- MoO3 (Pm, No. 6): HSE06 calculated smallest direct gap 1.83 eV; vs expt.: MoO3 (orthorhombic alpha-MoO3, Pnma): smallest direct gap 3.2 eV (nanostructure, diffuse reflectance spectroscopy)
- TlTaBr6 (F-43m): HSE06 calculated smallest direct gap 2.62 eV, calculated SOC-corrected band gap 2.44 eV
- Al2Pt2Sn (P63/mmc, No. 194): r2SCAN net magnetic moment μ 0.00 μB per atom
- Au3Cl6In (R-3, No. 148): HSEsol formation energy -0.59 eV/atom
- F9O2Sn2 (Immm, No. 71): PBE net magnetic moment μ 0.08 μB per atom
- CrO8S2Tl (P-3m1, No. 164): r2SCAN net magnetic moment μ 0.00 μB per atom
- Mn2Ti (P63/mmc, No. 194): r2SCAN volume 14.2 Å³ per atom; vs expt.: volume 13.38 Å³/atom (diffraction)
- LiBaAs (P63/mmc): the RPA on formation and cohesion (on PBEsol's orbitals) random-phase-approximation (RPA) formation energy -1.15 eV/atom, RPA cohesive energy 3.17 eV/atom